crystal, symmetry, case, functional, result, lab value
CsSrI3, Cmcm, -, DFT-r2SCAN, net magnetic moment 0.00 μB/atom, -
CuHgBeAlTe4, #82, -, r2SCAN+rVV10, volume 27.4 Å³/atom, -
WC-type VN, -, -, DFT-r2SCAN, volume 8.5 Å³/atom, "VN (Fm-3m): volume 8.82 Å³/atom (293 K, diffraction)"
Th5Ag2Sb, #140, (1 0 2) slab, r2SCAN+rVV10, surface energy 1.32 J/m2, -